{"formula": "ZrSiO4", "sg": "I41/amd", "xc": "PBEsol", "enthalpy of formation [eV atom⁻¹]": -3.23, "experiment": "formation enthalpy = -2024 kJ/mol (298 K, NIST-JANAF thermochemical tables)"}